* zinc-blende InSb (F-43m), (110) surface, 6.9 Å film: DFT (LDA) IP 4.77 eV; vs experiment: ionisation energy = 4.77 eV (single crystal, (110) face, 300 K, p-type, 5e14 cm-3, photoelectric emission)
* Ge₃Si₁₁ (Cm, no. 8), point defect v_Si× (site 10 of 11), Ge-rich case, periodic cell with 56 atoms: DFT-PBE (remark: doubtful: it includes the strain energy of another functional's geometry) E_f 3.19 eV
* Cs₁₂O₂Br₅Cl₃ (R32, no. 155): DFT-PBE (remark: doubtful: it includes the strain energy of another functional's geometry) formation energy referenced to the R3̄c phases of Cs₆OCl₄ and Cs₆OBr₄ 5.581 meV atom⁻¹
* CoFe (010) (Cmmm, no. 65), 8.1 Å thick layer: DFT-PBE calculated VBM–CBM gap 0.00 eV; vs experiment: bulk CoFe (phase not stated): band gap = 0 eV (metallic, no gap)
* Na₂LiCo₃O₆ (C2/m, no. 12): PET-OMAD-S (machine-learned potential) G_Hill 94.98 GPa, VRH Young's modulus 233.0 GPa, Hill-averaged Poisson ratio 0.227, longitudinal wave velocity of the polycrystalline aggregate 7.279 km/s, polycrystalline shear wave velocity 4.327 km/s, Θ_D (elastic) 688.7 K
* theta-TaN (P6̄m2, no. 187): DFT-PBEsol ΔE_f -1.37 eV/atom; vs experiment: TaN (hexagonal): formation enthalpy = -251 kJ/mol (298 K)
* MnP-type CrP (010) (Pnma, no. 62), 4.5 Å thick layer: DFT-PBEsol (remark: doubtful) surface energy 2.42 J m-2
* Mn3O4 (I41/amd), N substituting for O, 1 in 16: DFT-PBE (remark: not the ground state) a-axis length 5.835 angstrom, c 9.389 angstrom, average nearest-neighbor distance at the 3-coordinate dopant site 1.968 angstrom, change in cell volume per atom -1.857 %
* Hf₄AgCu (C2/m, no. 12): DFT-PBEsol a-axis length 11.78 angstrom, cell length b 3.173 angstrom, c 6.366 angstrom, theoretical density 12.83 g/cc, average distance from each atom to its closest neighbor 2.870 angstrom, lattice angle β of the conventional cell 105.6 deg
* ZnTe (110), 17.2 Å thick layer: DFT-PBEsol IP 5.12 eV; vs experiment: ionisation energy = 5.76 eV ((110) face)
* SnSiGe₂ (110) (I4̄2d, no. 122), H-terminated 8.4 Å slab: PET-OMat-S (machine-learned potential) surface energy γ relative to the bulk crystal and gas-phase H₂ 0.252 J m-2
* Ru₃Ga₄ (P1̄, no. 2), point defect v_Ga× (7-fold site), Ga-rich case, periodic cell with 35 atoms: DFT-PBE (remark: doubtful: it includes the strain energy of another functional's geometry) E_f 1.87 eV
* Ga₄Se₃S (Cm, no. 8), 2D form, 4 monolayers: r2SCAN+D3(BJ) (remark: doubtful) electron effective mass 0.35 mₑ
* WMoSTe3 (P3m1), neutral S-on-Te antisite (site 1 of 3), under +2.4% of biaxial strain in the (0001) plane (on the ordered crystal's own axes), 24-atom cell, from the pure elements: rev-vdW-DF2 E_f -1.19 eV
* Fe₂Ni (101̄1) (P3̄m1, no. 164), 4.0 Å thick layer: DFT-PBEsol workfunction 4.85 eV
* ScCuTe₂ (112̄0) (P3m1, no. 156), 6.4 Å thick layer: RPBE electron affinity (EA) 4.12 eV
* delafossite AgAlO₂ (R3̄m, no. 166), point defect In_Al, 1 in every 7 substituted: MACE-MPA-0 (machine-learned potential) substitution energy 4.18 eV
* Mg2Ge3O8 (C2/m), (100) surface, 4.9 Å film: DFT-r2SCAN average distance from each atom to its closest neighbor 1.877 angstrom, geometric slab thickness excluding atomic radii 3.211 angstrom, shortest nearest-neighbor distance 1.869 angstrom
* TiTaAl₆ (Cmmm, no. 65), point defect v_Al× (site 2 of 3), 32-atom supercell, referenced to the pure elements: DFT-PBEsol E_f 2.78 eV
* Ti₂O, (101̄0) thin film, thickness of about 10 Å, with substitution of the outermost Ti by Co: DFT-PBE average distance from each atom to its closest neighbor 2.092 angstrom, vertical distance between the top and bottom atoms 8.059 angstrom, substituent–host nearest-neighbor distance in the film 2.139 angstrom
* LiC (100) (Immm, no. 71), 9.1 Å thick layer: LAK (remark: doubtful: it includes the strain energy of another functional's geometry) surface energy 0.58 J m-2
* Al4P3As (Amm2), Pb substituting for Al (next to 1 As and 3 P), 1 in 16: DFT (LDA) substitution energy 2.32 eV
* C40 VSi₂ (0001), 8.5 Å thick layer: PW91 (remark: doubtful: it includes the strain energy of another functional's geometry) surface energy 2.08 J m-2
* W₃Mo₂Si₁₀ (C2/m, no. 12): DFT-r2SCAN (remark: doubtful: it includes the strain energy of another functional's geometry) ΔE_f -0.37 eV/atom
* scheelite-type HfGeO₄ (001), 10.4 Å thick layer: HSE06@PBE calculated VBM–CBM gap 5.63 eV
* cristobalite-like BAsO₄ (100), 6.9 Å thick layer: PBE+D3(BJ) electron affinity (EA) 3.70 eV
* AlN (F-43m), (110) surface, 13.9 Å film: DFT-r2SCAN IP 5.78 eV; vs experiment: AlN (P63mc): ionisation energy = 9.5 eV (air-exposed epitaxial film, unchanged after sputter and anneal, synchrotron ARUPS)
* CdCuF4 (I4/mcm): DFT-r2SCAN magnetization M 0.17 μB per atom
* ScZnAlO₄ (Cm, no. 8): DFT-PBEsol volume per atom 11.3 Å^3/atom
* Ta₃NbN₄ (C2, no. 5): PET-OMAD-S (machine-learned potential) G_Hill 195.5 GPa, VRH Young's modulus 484.4 GPa, maximum zone-centre vibrational frequency of the computational cell 554.4 1/cm, formation energy referenced to the I41md phases of NbN and TaN -4.628 meV atom⁻¹, Hill-averaged Poisson ratio 0.239, longitudinal wave velocity of the polycrystalline aggregate 6.506 km/s
* TaGeSi (001) (C2, no. 5), 13.3 Å thick layer: DFT-PBEsol workfunction 4.48 eV
* alpha-GeSe (Pnma), sheet, 2 layers: DFT (LDA) calculated VBM–CBM gap 0.88 eV; vs experiment: GeSe (Pnma): band gap = 1.26 eV (nanostructure, 4 layers, diffuse reflectance)